Computed values

When CoPdNi2Si4 (Pm, No. 6) is calculated with GFN1-xTB (tight binding), the mean atomic volume is 14 Å^3/atom.
We ran HSE06 on VCrPt6 (P4/mmm) (-1.5% biaxial strain in the (001) plane) and found that its mean atomic volume is 15 Å^3/atom.
We ran r2SCAN on Ag8CuSb3 (P3m1, No. 156) and found that its mean atomic volume is 20 Å^3/atom.
We ran PBEsol on Ag3Hg2F7 (I4/mmm, No. 139) (at p = 16 GPa) and found that its mean atomic volume is 13 Å^3/atom.
We ran r2SCAN+rVV10 on ordered GeCdSe0.5Te1.5 (P3m1, No. 156) and found that its mean atomic volume is 33 Å^3/atom.
When Mg2TiSiN4 (Pmn21) is calculated with PBEsol, the mean atomic volume is 11 Å^3/atom.
When InSbF6 (C2/m, No. 12) is calculated with r2SCAN, the mean atomic volume is 18 Å^3/atom.
We ran PBEsol on Co2TaSi2 (I4/mmm, No. 139) and found that its mean atomic volume is 12 Å^3/atom.
We ran PET-OMat-S (machine-learned potential) on Ga2Al4Sb3As3 (P3m1, No. 156) and found that its mean atomic volume is 27 Å^3/atom.
When La2NiCdO6 (R-3, No. 148) is calculated with PBEsol, the mean atomic volume is 12 Å^3/atom.
When La3NbO7 (Cmcm, No. 63) (+0.8% uniaxial deformation along [010]) is calculated with HSE06, the mean atomic volume is 15 Å^3/atom. In the lab, unstrained La3NbO7 (Cmcm) shows a volume of 15.01 Å³/atom (diffraction).
When V6CSe2 (C2/m, No. 12) is calculated with PBEsol, the mean atomic volume is 13 Å^3/atom.